First-principles data

Au3AsS3 (space group R3c) by PET-MAD-S 1.6 (machine-learned potential) (remark: without LO-TO splitting) -> highest optical phonon frequency at Γ 366 cm⁻¹
orthorhombic ordered In0.5Al0.5As0.25Sb0.75 (space group Pmm2, No. 25), (100) plane strained biaxially by +0.8% by PET-OMAD-S (machine-learned potential) (remark: without LO-TO splitting) -> highest optical phonon frequency at Γ 320 cm⁻¹
rhombohedral GeSi5C5Sn (space group R3, No. 146), (0001) plane strained biaxially by +2% by PBE (remark: without LO-TO splitting) -> highest optical phonon frequency at Γ 727 cm⁻¹
ZrSe2 (space group Fm-3m) by PBEsol (remark: without LO-TO splitting) -> highest optical phonon frequency at Γ 155 cm⁻¹
Si3GeSn2 (space group I-4m2), at 1 GPa by SevenNet-l3i5 (machine-learned potential) (remark: without LO-TO splitting) -> highest optical phonon frequency at Γ 333 cm⁻¹
BaSe2 (space group I4/mmm) by r2SCAN (remark: without LO-TO splitting) -> highest optical phonon frequency at Γ 276 cm⁻¹
cubic CrIr3 (space group Pm-3m, No. 221) by PBE (remark: without LO-TO splitting) -> highest optical phonon frequency at Γ 179 cm⁻¹
tetragonal YbTiWO6 (space group P4mm, No. 99) by PET-OMat-S (machine-learned potential) (remark: without LO-TO splitting) -> highest optical phonon frequency at Γ 808 cm⁻¹
hexagonal ordered FeSe0.5S0.5 (space group P-6m2, No. 187), in the unit cell of Ti2SeS by PBEsol (remark: without LO-TO splitting) -> highest optical phonon frequency at Γ 227 cm⁻¹
tetragonal MoWO5 (space group I4mm, No. 107) by PET-OMat-S (machine-learned potential) (remark: without LO-TO splitting) -> highest optical phonon frequency at Γ 926 cm⁻¹
galena (lead monosulfide), (001) plane strained biaxially by -1% by PET-OMat-S (machine-learned potential) (remark: without LO-TO splitting) -> highest optical phonon frequency at Γ 65 cm⁻¹; vs experimental value: unstrained PbS (Fm-3m): highest zone-centre phonon 65.04 cm⁻¹ (300 K, zone-centre TO phonon)
tetragonal CsPbBr2I (space group P4/mmm, No. 123), (100) plane strained biaxially by -0.8% by PBE+D3 (remark: without LO-TO splitting) -> highest optical phonon frequency at Γ 94 cm⁻¹
rhombohedral ordered Zr0.5Ti0.5NbN2 (space group R3m, No. 160) by PET-OMat-S (machine-learned potential) (remark: without LO-TO splitting) -> highest optical phonon frequency at Γ 536 cm⁻¹
manganous chloride (MnCl2), 2D sheet by PBEsol+U (remark: without LO-TO splitting) -> highest optical phonon frequency at Γ 291 cm⁻¹
trigonal SbBN2 (space group P-3m1, No. 164) by rev-vdW-DF2 (remark: without LO-TO splitting) -> highest optical phonon frequency at Γ 734 cm⁻¹
hexagonal gallium monotelluride (GaTe) (space group P63/mmc, No. 194), in the unit cell of GaSe by PBE+D3(BJ) (remark: without LO-TO splitting) -> highest optical phonon frequency at Γ 329 cm⁻¹; vs experimental value: unstrained GaTe (monoclinic, C2/m): highest zone-centre phonon 283.8 cm⁻¹ (angle-resolved polarized Raman)